| Compound | Symmetry | Case | observed | Theory | Remark | Result |
|---|---|---|---|---|---|---|
| Au3Cu | Pmmn | -1.6% biaxial strain in the (001) plane | unstrained Au3Cu (ordered L1_2, Pm-3m): band gap = 0 eV (metallic, no gap) | HSE06 | - | calculated band gap 0.0 eV |
| Y2Au2In | P4/mbm | - | - | WC | doubtful: it includes the strain energy of another functional's geometry | formation energy -0.9 eV/atom |
| Ca6Mg2CN | P4/mmm | at 1 GPa | - | BLYP | - | volume 26 Å³/atom |
| ZrB12 | Fm-3m | biaxially strained by -1.2% in the (111) plane | - | OFR2 | - | density of states within about 0.4 eV of the Fermi level 0.100 states/eV per atom; energy relative to the unstrained cell 4.713 meV/atom; mean in-plane stress, positive in tension -7.835 GPa |
| HfNiAl | P-62m | - | - | r²SCAN | - | lattice constant a 6.835 Å; lattice constant c 3.417 Å; density 9.521 g/cm³; mean distance to the nearest neighbour 2.548 Å; shortest distance from Hf to its first shell of neighbours 2.683 Å; longest distance from Hf to its first shell of neighbours 2.979 Å |
| Nb5MoCo4 | P4/mmm | - | - | r²SCAN | - | density of states within about 0.2 eV of the Fermi level 1.115 states/eV per atom |
| Ta5CN4 | R-3m | - | - | MACE-MPA-0 (machine-learned potential) | without LO-TO splitting | highest zone-center phonon 584 cm-1 |
| C6F8O4 | P-1 | +3% uniaxial deformation along [100] | - | HSE06+D3 | - | lattice constant a 4.616 Å; lattice constant b 5.266 Å; lattice constant c 9.943 Å; density 2.103 g/cm³; mean distance to the nearest neighbour 1.302 Å; shortest distance from O to its first shell of neighbours 1.195 Å |
| W2TaSe6 | Cm | - | - | mBEEF | - | density of states within about 0.2 eV of the Fermi level 0.381 states/eV per atom |
| LiGaSnSe4 | I-4 | - | - | HSE03 | - | calculated smallest direct gap 2.267 eV |
| CaSn2Se3 | P-3m1 | - | - | PBEsol | doubtful: two programs disagree under PBEsol | refractive index at 589 nm 5.110 |
| BaHfN2 | P4/nmm | - | band gap = 2.17 eV (polycrystal, optical absorption edge) | r²SCAN | doubtful: two programs disagree under PBEsol | calculated band gap 1.7 eV |
| MgAl2O4 | Cmce | - | MgAl2O4 (spinel, Fd-3m): refractive index = 1.72 (visible light) | HSE06+BSE | - | refractive index at 589 nm with excitons 1.741 |
| Y3NbO7 | Cmcm | ε_biax = +2.4% in the (001) plane, all other strains zero | - | HSE06 | - | calculated band gap 4.4 eV |
| CsNa2TaSe3O | Cm | 1 GPa | - | LDA | - | hole mass (harmonic mean over directions) 1.043 m_e |
| Cr5Fe3 | Cmmm | - | - | PBEsol | - | magnetic moment 0.7 μB/atom |
| VCr2CoRh4 | I4/mmm | 6 GPa | - | PBEsol | doubtful | change in volume -2.251 % |
| KBe2F5 | C2 | - | - | HSE06 | - | shortest distance from F to its first shell of neighbours 1.490 Å; longest distance from F to its first shell of neighbours 1.573 Å |
| Mg2Ir2Ga3 | C2/m | biaxially strained by -2.4% in the (001) plane | - | r²SCAN | - | lattice constant a 9.263 Å; lattice constant b 3.781 Å; lattice constant c 7.047 Å; density 9.245 g/cm³; mean distance to the nearest neighbour 2.539 Å; shortest distance from Mg to its first shell of neighbours 2.665 Å |
| Na2InBiI6 | R3 | biaxially strained by -0.5% in the (0001) plane | - | HSE06 | - | calculated band gap 2.2 eV |
| FeBi2F8 | C2/m | +1.5% biaxial strain in the (001) plane | - | PBEsol | - | largest spin moment on one atom 3.436 μB; energy relative to the unstrained cell 2.052 meV/atom; mean in-plane stress, positive in tension 1.489 GPa |
| Sn3Pt2S10 | P-3m1 | - | - | HSE06+D3(BJ) | - | calculated band gap 1.2 eV |
| H8Fe3P2O12 | P21/c | - | - | PBEsol | doubtful: the gap is so narrow that the bands may be crossed or inverted | calculated band gap 0.1 eV |
| ZrPd5Zn | P4/mmm | - | - | r²SCAN | - | elastic constant C44 73.56 GPa; Poisson's ratio (Hill average) 0.329; longitudinal speed of sound in a polycrystal 4.802 km/s; transverse speed of sound in a polycrystal 2.425 km/s; elastic Debye temperature 320.2 K |
| CdHg2ZnTe4 | I-4 | - | - | SevenNet-l3i5 (machine-learned potential) | without LO-TO splitting | highest zone-center phonon 162 cm-1 |
| Sr4Cu4TeSSe4 | P-1 | - | - | PBEsol0 | - | calculated smallest direct gap 2.578 eV |
| TaRuCu4 | F-43m | - | - | r²SCAN | - | density 11.84 g/cm³; mean distance to the nearest neighbour 2.502 Å; lattice constant a 6.701 Å; mean distance from the Ru site to its 16 nearest neighbours 2.809 Å |
| GaSb2Se | C2/m | - | - | MGGAC | - | calculated smallest direct gap 1.105 eV |
| Ta5VPtSb | Pmm2 | - | - | HSE06 | - | calculated band gap 0.0 eV |
| CsRbLiSb | P21/m | - | - | DD-r2SCANH | - | calculated smallest direct gap 2.130 eV |
| VIn3O6 | R3 | spin polarisation off | - | PBEsol | - | volume 12 Å³/atom |
| Y2Pd5Si2 | P4/mmm | - | - | PBEsol | - | calculated band gap 0.0 eV |